Simulation summary

Task: estimate the PET-MAD-S 1.6 (machine-learned potential) result for La2GaTe (space group R-3m) (remark: without LO-TO splitting).
Answer: highest-frequency Γ mode without LO–TO splitting 122 cm-1

Q: What does rev-vdW-DF2 give for molybdenum trisulfide (space group No. 62) (+2.4% isotropic strain within the (001) plane)?
A: The V/N is 24.5 A^3/atom.

Q: What does DFT-LDA give for Mg2SnSe4 (space group No. 227) (+1.6% isotropic strain within the (001) plane)?
A: The V/N is 24.2 A^3/atom.

Task: estimate the r2SCAN meta-GGA result for calcium ferrite-type CaAl2O4 (-3% isotropic strain within the (001) plane).
Answer: V/N 9.0 A^3/atom
In experiments on unstrained CaAl2O4 (P21/c), the volume is 12.76 Å³/atom (diffraction).

Task: estimate the HSE06 hybrid DFT result for Rh2AuGe (space group No. 225) (remark: doubtful: the cell is unstable against strain in DFT).
Answer: C11 269.8 GPa, C12 187.1 GPa and C44 -66.22 GPa

Task: estimate the GGA-PBEsol result for YScCu2O4 (space group No. 164) (-3.6% isotropic strain within the (0001) plane).
Answer: average electron effective mass 0.91 m_0

Q: What does LDA (VWN) give for WCo2Pt (space group No. 119) (spin-polarized, FM)?
A: The electronic density of states near the Fermi level (within about 0.4 eV) is 1.048 states/eV per atom, the spin polarisation of the electronic states near the Fermi level is -27.12 % and the highest spin moment of any atom is 0.802 μ_B.

Task: estimate the HSE06 hybrid DFT result for Ba3Hf2S7 (space group No. 139).
Answer: calculated E_gap 1.47 eV